When lanthanum sesquisulfide (Pnma) is calculated with r2SCAN meta-GGA, the V/N is 25.2 Å3/atom. As measured, it has a volume of 25.78 Å³/atom (diffraction).
When sperrylite (platinum diarsenide) is calculated with revPBE, the formation enthalpy is -0.46 eV/atom. Experiment gives it a formation enthalpy of -175.7 kJ/mol, or -0.6071 eV/atom (powder, 298 K, torsion effusion decomposition pressures).
We ran PBE0 on orthorhombic barium orthosilicate (Pnma) (on the r2SCAN structure) and found that its calculated minimum direct band gap is 7.17 eV.
We ran B3LYP on zirconium germanate (I4_1/a) and found that its calculated minimum direct band gap is 6.10 eV.
We ran mTASK on Tl2TeBr6 (P4/mnc) (on the r2SCAN+rVV10 structure) and found that its calculated band gap is 2.84 eV. In experiments on it, the optical gap is 2.06 eV (optical).
When CoF2 (P42/mnm) is calculated with r2SCAN0, the calculated band gap is 6.47 eV.
When Bi2 Cl3 Cs3 I6 (P-3m1) is calculated with PBE+D3, the length of lattice vector a is 8.256 Å and the lattice parameter c is 9.989 Å. As measured, it has a = 8.244, c = 10.034 Å (trigonal layered <111> halide perovskite, 300 K, synchrotron powder XRD refinement).
We ran r2SCAN meta-GGA on NaCaB5O6(OH)6·5H2O (P-1) and found that its stiffness matrix element C44 is 18.3 GPa and its stiffness matrix element C66 is 13.5 GPa.
We ran r2SCAN meta-GGA on B2 ScAg and found that its cohesive energy is 3.71 eV/atom.
When wolframite-type MnMoO4 (P2/c) is calculated with revPBE, the Mn spin moment is 3.90 Bohr magnetons.
We ran r2SCAN0 on chrysoberyl (beryllium aluminum oxide) and found that its formation enthalpy is -3.31 eV/atom. In experiments on it, the formation enthalpy is -2301 kJ/mol (298 K, Kubaschewski's thermochemical tables).
We ran DFT (PBE) on α-VIr and found that its length of lattice vector a is 5.819 Å and its unit-cell edge length b is 6.751 Å. Measurements on it find a = 5.791, b = 6.756, c = 2.796 Å (diffraction, on the paper's own axes).
When Sm2Ti2O5S2 (I4/mmm) is calculated with BEEF-vdW, the formation enthalpy is -2.91 eV/atom.
We ran r2SCAN+D3 on Al2 Fe3 O12 Si3 (Ia-3d) (remark: D3 may have made this false) and found that its V/N is 9.4 Å3/atom. In the lab, it shows a volume of 9.57 Å³/atom (293 K, diffraction).
When orthorhombic lanthanum gallate (Pnma) is calculated with rev-vdW-DF2, the bulk elastic modulus is 159 GPa. When LaGaO3 (Pnma) is measured, the bulk modulus is 165 GPa (second-order Birch-Murnaghan fit to published V-P data).
We ran vdW-DF-cx on BiCdO2Cl (P21/m) and found that its length of lattice vector a is 6.036 Å, its unit-cell edge length b is 4.175 Å, its lattice parameter c is 7.547 Å and its β is 100.83 °. As measured, BiCdO2Cl (P21/m) has a = 7.588, b = 4.14, c = 6.059 Å (293 K, powder X-ray diffraction, on the paper's own axes).
When InSb2Se4Br (C2/m) (on the r2SCAN+rVV10 structure) is calculated with r2SCAN0, the calculated minimum direct band gap is 2.41 eV. Experiment gives it a band gap of 1.35 eV (UV-vis diffuse reflectance).
When disilicon dinitride oxide (Cmc2_1) is calculated with revPBE, the bulk elastic modulus is 133 GPa.
When beta-lithium gallium oxide (on the r2SCAN structure) is calculated with HSE06 hybrid DFT, the calculated band gap is 5.09 eV. In the lab, it shows a band gap of 5.6 eV (powder, optical band gap).
When Ba3 Ho2 P4 S16 (Pbcn) is calculated with rVV10, the length of lattice vector a is 19.207 Å, the unit-cell edge length b is 10.295 Å and the lattice parameter c is 12.678 Å. When it is measured, a = 19.088, b = 10.248, c = 12.565 Å (293 K, diffraction, on the paper's own axes).
We ran BLYP on neodymium orthophosphate (P2_1/c) and found that its polycrystalline shear modulus G is 50.7 GPa, its Young's modulus (isotropic average) is 131 GPa, its isotropic Poisson's ratio is 0.292, its stiffness matrix element C11 is 219 GPa, its stiffness matrix element C12 is 66.7 GPa and its stiffness matrix element C13 is 73.0 GPa. In the lab, it shows a shear modulus of 63 GPa (polycrystal) and a Young's modulus of 164 GPa (polycrystal).
We ran PBE+D3 on rubidium cobalt fluoride (Pm-3m) (remark: in its own antiferromagnetic order) and found that its total magnetic moment per atom is 0.00 μB/atom.
When strontium azide (Fddd) is calculated with PBE0, the static dielectric constant κ is 6.6. Experimentally, Sr(N3)2 (Fddd) has a static permittivity of 8.3.
When rock salt lead(II) selenide (Fm-3m) is calculated with B3LYP, the formation enthalpy is -0.67 eV/atom. In experiments on it, the formation enthalpy is -102.93 kJ/mol.